crystal	symmetry	case	lab value	functional	remark	result
ZnIn2	Fm-3m	-	-	WC	-	lowest optical phonon at the zone centre (negative if imaginary) 102.8 cm⁻¹
MgGeP2	I-42d	-	MgGeP2 (sphalerite, F-43m): band gap 2.0 eV	HSE06@PBE	-	theoretical smallest direct gap 2.048 eV
scheelite-type zirconium silicate	-	-	-	PBE	-	hole mass (harmonic mean over directions) 1.578 m_e
alpha-germanium telluride	-	at 0.5 GPa	GeTe (R3m) at ambient pressure: Poisson's ratio 0.27 (resonant ultrasound spectroscopy at room temperature), longitudinal speed of sound 2.98 km/s (polycrystal, 300 K, resonant ultrasound), transverse speed of sound 1.74 km/s (polycrystal, 300 K, resonant ultrasound), Debye temperature 166 K (calorimetric, low-temperature limit)	PBEsol	-	elastic constant C33 61.11 GPa; elastic constant C44 44.72 GPa; Poisson's ratio (Hill average) 0.201; longitudinal speed of sound in a polycrystal 3.822 km/s; transverse speed of sound in a polycrystal 2.337 km/s; elastic Debye temperature 259.7 K
rock-salt lithium chloride	-	-	LiCl (Fm-3m): highest zone-centre phonon 201 cm⁻¹ (film, far-infrared transmission)	PBEsol	without LO-TO splitting	highest zone-center phonon frequency 209 cm-1
aluminum	-	uniaxially strained by -0.5% along [110]	unstrained Al (Fm-3m): plasma energy 14.8 eV, product of resistivity and mean free path 7.6 10⁻¹⁶ Ω m² (single crystal, by Fuchs' model, residual resistivity against thickness)	PBE	-	density of states within about 0.2 eV of the Fermi level 0.381 states/eV per atom; mean Fermi velocity 14.91 10⁵ m/s; Drude plasma energy (mean over directions) 12.44 eV; resistivity times mean free path, ρλ (mean over directions) 5.028 10⁻¹⁶ Ω m²
TiTaGe2	#99	-	-	PBEsol	-	bulk modulus 148 GPa
YGaN2	P-4m2	-0.75% biaxial strain in the (110) plane	-	LAK	-	mean electron effective mass 0.24 m_e